Computed values

Crystal	Space group	Case	Method	Remark	Result	experiment
Ge4SSe2Te	Pm, No. 6	freestanding sheet, 2-layer-thick film	r2SCAN+rVV10+SOC	doubtful	valence band maximum below the vacuum level 4.76 eV	-
Cs2SnCl3Br	I4mm	(100) surface, 8.2 Å film	HSE06 hybrid DFT	-	theoretical electronic band gap 2.85 eV	-
Ir2CoAl3	P4/mmm, No. 123	neutral vacancy on the cobalt sublattice (V_Co), 24-site supercell, all Δμ = 0 relative to the elemental phases	PET-OMat-S (machine-learned potential)	-	ΔEf 1.31 eV	-
CaAl3Ge	P1, No. 1	arsenic substituting for germanium (As_Ge), 20% As doping	GGA-PBEsol	-	a-axis lattice constant 4.221 Å; b lattice parameter 4.237 Å; lattice parameter c 6.334 Å; ⟨dNN⟩ (dopant site, 5-fold coordination) 2.689 Å; ΔV_atom/V_atom 0.015 %	-
RbWCl6	R-3m, No. 166	-	r2SCAN meta-GGA	doubtful: a missing or small moment may come from starting with too little spin, or none	density of states within about 0.4 eV of the Fermi energy 0.888 states/eV per atom	-
SrCa4Au2	P21/m, No. 11	-	GGA-PBEsol	-	minimum optical phonon frequency ω_min at the Γ point (imaginary modes negative) 16.94 cm^-1	-
MgY3Ir2	P4/mmm, No. 123	-	DFT-LDA	doubtful: it includes the strain energy of another functional's geometry	ΔHf -0.57 eV per atom	-
ordered HgSe0.2Te0.8	I-4, No. 82	-	PET-OMat-S+D3(BJ) (machine-learned potential)	-	c44 20.11 GPa; maximum phonon frequency at Γ (simulation cell) 156.7 cm^-1; Poisson's ratio νH in the Hill approximation 0.349; longitudinal acoustic velocity (polycrystalline average) 2.716 km s⁻¹; isotropic aggregate VS 1.309 km s⁻¹; θD from the mean sound velocity 135.2 K	-
La3HfBi5	P63/mcm, No. 193	niobium substituting for hafnium (Nb_Hf), substituted fraction x = 1/4	r2SCAN+SOC	doubtful: it includes the strain energy of another functional's geometry	substitutional energy 1.08 eV	-
NbSe2IBr	P-1	sheet, 1 layer	HSE06+D3(BJ)	-	theoretical electronic band gap 1.99 eV	-
Ag5Al3	I4mm, No. 107	-	r2SCAN meta-GGA	-	density of states within about 0.4 eV of the Fermi energy 0.237 states/eV per atom	-
TaVCrCo	I4/mmm	-	DFT-LDA	-	theoretical electronic band gap 0.00 eV	-
K2InGaTe4	I-4, No. 82	-	SevenNet-0 (machine-learned potential)	-	volume 39.8 Å3/atom	-
CaPt7Bi2P2	I4/mmm, No. 139	cobalt substituting for platinum (Co_Pt) (12-fold site), substituted fraction x = 1/14	r2SCAN meta-GGA	-	substitutional energy 1.91 eV	-
(100) Au2Cu8Si surface	C2/m, No. 12	19.0-Å-thick slab	GGA-PBEsol	doubtful	density of states within about 0.2 eV of the Fermi energy 0.301 states/eV per atom	-
WO3	P4/nmm	-	GGA-PBEsol	-	theoretical largest gap near EF 0.535 eV; theoretical energy gap between occupied and unoccupied states 0.535 eV	WO3 (P21/c): band gap 2.8 eV (approximate)
CsRbZn2P2	P-3m1, No. 164	-	HSE06 hybrid DFT	-	volume 27.7 Å3/atom	-
kotoite-type Co3B2O6	-	aluminum substituting for cobalt (Al_Co) (site 1 of 2), substituted fraction x = 1/12	r2SCAN meta-GGA	not the ground state	substitutional energy -3.65 eV	-
Zr3RhNiAuZn3	P3	-	HSE06 hybrid DFT	-	density of states within about 0.4 eV of the Fermi energy 0.527 states/eV per atom	-
vanadium(II) selenide	Cmcm, No. 63	tantalum substituting for vanadium (Ta_V), substituted fraction x = 1/16	GGA-PBEsol	doubtful: the moment doesn't fit the electron count, so bands are partly filled on this k-mesh	net spin magnetization integrated over the cell 1.691 Bohr magnetons; largest local magnetic moment (spin contribution) 2.002 Bohr magnetons	-
In2GaP3	P21	neutral P vacancy (next to 1 Ga and 3 In), 24-atom cell, from the pure elements	GGA-PBEsol	-	ΔEf 2.48 eV	-
SrLa2Ag2Al7	C2/m, No. 12	neutral vacancy on the lanthanum sublattice (V_La), 36-site supercell, all Δμ = 0 relative to the elemental phases	vdW-DF2	doubtful: it includes the strain energy of another functional's geometry	ΔEf 1.56 eV	-
ordered Sr0.25Ca0.75Pt2	Cm, No. 8	barium substituting for calcium (Ba_Ca) (next to 1 Ca, 12 Pt and 3 Sr), substituted fraction x = 1/9	PET-OMat-S (machine-learned potential)	-	substitutional energy 0.72 eV	-
Li3Ag8	C2/m	-	PET-OMAD-S (machine-learned potential)	-	θD from the mean sound velocity 254.9 K	-
ScHf2Pt9	P4/mmm	-	TASK	doubtful	density of states within about 0.4 eV of the Fermi energy 0.337 states/eV per atom	-
(110) molybdenum monophosphide surface	I41md, No. 109	7.9-Å-thick slab	r2SCAN meta-GGA	-	work function φ 4.41 eV	-
(100) potassium trifluoromanganate surface	P21/m, No. 11	8.8-Å-thick slab	GGA-PBEsol	not the ground state	largest local magnetic moment (spin contribution) 4.339 Bohr magnetons	-
TaSn2S3Se3	P3m1	-	HSE06+D3(BJ)	-	ΔHf -0.65 eV per atom	-
(11-20) TaAlN2 surface	P3m1, No. 156	4.7-Å-thick slab	AM05	-	work function φ 3.20 eV	-
Pt9AlSn2	P4/mmm	neutral Sn vacancy, 24-atom cell	HISS	-	density of states within about 0.4 eV of the Fermi energy 0.474 states/eV per atom	-
PtZn4Ag4	Cm	-	HISS	doubtful: the cells may differ in a second way, such as a distortion that only some of them made, so their differences needn't come from the stated change	density of states within about 0.4 eV of the Fermi energy 0.228 states/eV per atom	-
beta-lutetium disilicate	-	vanadium substituting for silicon, substituted fraction x = 1/6	DD-RSH-CAM	-	theoretical largest gap near EF 6.872 eV; theoretical energy gap between occupied and unoccupied states 6.872 eV; net spin magnetization integrated over the cell 1 Bohr magnetons; largest local magnetic moment (spin contribution) 0.823 Bohr magnetons	undoped Lu2Si2O7 (C2/m): optical gap 7.15 eV (10 K, exciton peak in synchrotron VUV luminescence excitation)